Simulation summary

When Al$_4$Pt$_3$Co [#146] (under 3 GPa) is calculated with r2SCAN meta-GGA, the lattice constant a is 6.785 Å, the lattice constant c is 8.256 Å, the density is 11.38 g/cm³, the mean distance to the nearest neighbour is 2.479 Å, the shortest distance from Pt to its first shell of neighbours is 2.493 Å and the longest distance from Pt to its first shell of neighbours is 2.978 Å.
When Hg$_2$SiS$_4$ [#121] is calculated with r2SCAN meta-GGA, the lattice constant a is 5.918 Å, the lattice constant c is 9.926 Å, the density is 5.325 g/cm³ and the mean distance to the nearest neighbour is 2.256 Å.
When AuAsO$_2$ [#11] ((001)-plane biaxial strain: +0.8%) is calculated with DFT (PBEsol), the lattice constant a is 6.167 Å, the lattice constant b is 3.085 Å, the lattice constant c is 6.628 Å, the density is 8.659 g/cm³, the mean distance to the nearest neighbour is 1.920 Å and the shortest distance from Au to its first shell of neighbours is 2.043 Å.
We ran r2SCAN meta-GGA on chalcopyrite cadmium silicon diarsenide and found that its lattice constant a is 5.920 Å, its lattice constant c is 10.94 Å, its density is 5.029 g/cm³, its mean distance to the nearest neighbour is 2.437 Å and its mean distance from Si to its 4 nearest neighbours is 2.366 Å. In experiments on it, a = 5.884, c = 10.882 Å (chalcopyrite, 298 K) and the density is 5.12 g/cm³ (chalcopyrite, X-ray density, X-ray diffraction).
When Ca$_5$B$_3$O$_9$F [#8] is calculated with r2SCAN meta-GGA, the lattice constant a is 8.122 Å, the lattice constant b is 16.04 Å, the lattice constant c is 3.534 Å, the density is 2.906 g/cm³, the mean distance to the nearest neighbour is 1.687 Å and the β of the conventional cell is 100.8 °. As measured, it has a = 8.129, b = 16.051, c = 3.539 Å (diffraction structure determination, on the paper's own axes).
When AgRhMg$_4$ [#123] is calculated with r2SCAN meta-GGA (remark: doubtful: the k-mesh, or the interpolation on it, may be too coarse), the lattice constant a is 3.263 Å and the lattice constant c is 10.12 Å.
When SnCa$_3$Sr$_3$S$_8$ [#166] is calculated with r2SCAN meta-GGA, the lattice constant a is 8.172 Å, the lattice constant c is 20.49 Å, the density is 3.188 g/cm³ and the mean distance to the nearest neighbour is 2.767 Å.
We ran r2SCAN meta-GGA on SiC (carborundum) [#24] (under 10 GPa) and found that its lattice constant a is 4.295 Å, its lattice constant b is 4.402 Å, its lattice constant c is 8.854 Å, its density is 3.182 g/cm³, its mean distance to the nearest neighbour is 1.770 Å and its shortest distance from C to its first shell of neighbours is 1.600 Å. In experiments on SiC (α (hexagonal), P63mc) at ambient pressure, the density is 3.21 g/cm³.
When GaIn$_2$Sb$_3$ [#119] is calculated with r2SCAN meta-GGA, the lattice constant a is 4.531 Å, the lattice constant c is 19.32 Å, the density is 5.567 g/cm³ and the mean distance to the nearest neighbour is 2.759 Å.
When KLu2NbO6 [C2/m] is calculated with r2SCAN meta-GGA, the lattice constant a is 12.13 Å, the lattice constant b is 5.489 Å, the lattice constant c is 8.372 Å, the density is 7.155 g/cm³, the mean distance to the nearest neighbour is 2.066 Å and the β of the conventional cell is 105.7 °.
We ran DFT (PBEsol) on indium(III) antimonide-I and found that its lattice constant a is 6.519 Å, its density is 5.671 g/cm³, its mean distance to the nearest neighbour is 2.823 Å and its mean distance from Sb to its 4 nearest neighbours is 2.823 Å. In the lab, InSb (F-43m) shows a = 6.478 Å (zincblende) and a density of 5.775 g/cm³ (cubic, 300 K).
We ran HSE06 hybrid DFT on LaInO$_3$ (lanthanum indium oxide) [#194] ((0001)-plane biaxial strain: +2.4%) and found that its lattice constant a is 3.915 Å, its lattice constant c is 12.00 Å, its density is 6.293 g/cm³, its mean distance to the nearest neighbour is 2.172 Å, its shortest distance from In to its first shell of neighbours is 2.050 Å and its longest distance from In to its first shell of neighbours is 2.260 Å.
When pyrite-type palladium diselenide is calculated with DFT (PBEsol), the lattice constant a is 6.151 Å, the density is 7.545 g/cm³, the mean distance to the nearest neighbour is 2.490 Å and the mean distance from Pd to its 6 nearest neighbours is 2.571 Å. When PdSe2 (distorted pyrite-type orthorhombic, Pbca) is measured, the density is 6.77 g/cm³.
When LiHSe (lithium hydroselenide) [#40] is calculated with r2SCAN meta-GGA, the lattice constant a is 6.378 Å, the lattice constant b is 5.942 Å, the lattice constant c is 5.805 Å, the density is 2.624 g/cm³ and the mean distance to the nearest neighbour is 1.849 Å.
When ordered PbSe$_{0.25}$Te$_{0.75}$ [#123] ((110)-plane biaxial strain: +3%) is calculated with HSE06 hybrid DFT, the lattice constant a is 4.613 Å, the lattice constant c is 13.27 Å, the density is 7.594 g/cm³, the mean distance to the nearest neighbour is 3.202 Å, the shortest distance from Pb to its first shell of neighbours is 3.192 Å and the longest distance from Pb to its first shell of neighbours is 3.442 Å.
When SiBiSe$_3$ [#162] is calculated with r2SCAN+D3(BJ), the lattice constant a is 6.789 Å, the lattice constant c is 6.882 Å, the density is 5.730 g/cm³, the mean distance to the nearest neighbour is 2.424 Å and the mean distance from Si to its 4 nearest neighbours is 2.288 Å.